## FeBi₄S₇ [#12]
HSE06 hybrid DFT results
theoretical band gap: 1.77 eV

## EuO2 [C2/m]
r2SCAN meta-GGA results
theoretical band gap: 0.54 eV

## Tl2AgGaF6 [Fm-3m]
HSE06 hybrid DFT results
theoretical band gap: 4.57 eV

## K2Be3Se4 [P2/c]
HSE06 hybrid DFT results
theoretical band gap: 3.97 eV

## ReSm₃O₈ [#14]
r2SCAN meta-GGA results
remark: 4f levels left out
theoretical band gap: 2.15 eV

## elpasolite-type N₂H₈NaAlF₆
HSE06 hybrid DFT results
theoretical band gap: 9.07 eV

## CeCsS₂ [#194]
HSE06 hybrid DFT results
theoretical band gap: 2.86 eV

## Fe₄LaCa₃O₁₂ [#6]
HSE06 hybrid DFT results
theoretical band gap: 0.40 eV

## IrSbSe [#14]
HSE06 hybrid DFT results
theoretical band gap: 0.88 eV

## Bi₂GeS₄ [#62]
HSE06 hybrid DFT results
theoretical band gap: 1.37 eV

## Al₁₂Zn₃Cu [#123]
r2SCAN meta-GGA results
theoretical band gap: 0.00 eV

## MnRbGeBr₅ [#15]
r2SCAN+U+rVV10 results
theoretical band gap: 2.67 eV

## VS [#63]
GW (G0W0@r2SCAN) results
theoretical band gap: 1.53 eV

## YSbO₃ [#160]
HSE06 hybrid DFT results
theoretical band gap: 4.77 eV

## Cs2ZnH4 [Pnma]
HSE06 hybrid DFT results
theoretical band gap: 4.96 eV

## Ag2SeO3 [P21/c]
r2SCAN meta-GGA results
theoretical band gap: 2.22 eV
experimental value: band gap 3.72 eV (powder, diffuse reflectance)

## Na2Hg(HF2)F4 [Pnnm]
r2SCAN meta-GGA results
theoretical band gap: 0.95 eV

## Sc₃CoNa₃O₈ [#166]
r2SCAN+U results
theoretical band gap: 1.77 eV

## Bi₂Se₂S [#160]
GW (G0W0@r2SCAN) results
theoretical band gap: 1.12 eV

## Rb4Cu3Cl10 [I4/mmm]
HSE06 hybrid DFT results
theoretical band gap: 0.00 eV

## Ni₂LaO₄ [#15]
HSE06 hybrid DFT results
theoretical band gap: 2.09 eV

## Tl₅LiBr₆ [#12]
r2SCAN+rVV10 results
theoretical band gap: 2.61 eV

## NpY₃Rb₃O₈ [#166]
HSE06 hybrid DFT results
theoretical band gap: 3.24 eV

## NpCaF₆ [#225]
r2SCAN+U results
theoretical band gap: 3.01 eV

## K3AmO4 [P2/c]
HSE06 hybrid DFT results
theoretical band gap: 2.07 eV

## Sc₂LaNa₃Se₆ [#12]
HSE06 hybrid DFT results
theoretical band gap: 2.45 eV

## Al₂Zn₃Sr₃ [#63]
r2SCAN meta-GGA results
theoretical band gap: 0.00 eV

## TmHoRb₂S₄ [#10]
HSE06 hybrid DFT results
remark: 4f levels left out
theoretical band gap: 3.22 eV

## Zn₃Au₂Pu [#191]
r2SCAN meta-GGA results
theoretical band gap: 0.00 eV

## ZnGa3ON3 [P1]
GW (G0W0@r2SCAN) results
theoretical band gap: 2.92 eV

## Sc₄GeSe₃ [#65]
HSE06 hybrid DFT results
theoretical band gap: 0.00 eV

## C₂Cl₆ [#62]
HSE06 hybrid DFT results
theoretical band gap: 6.05 eV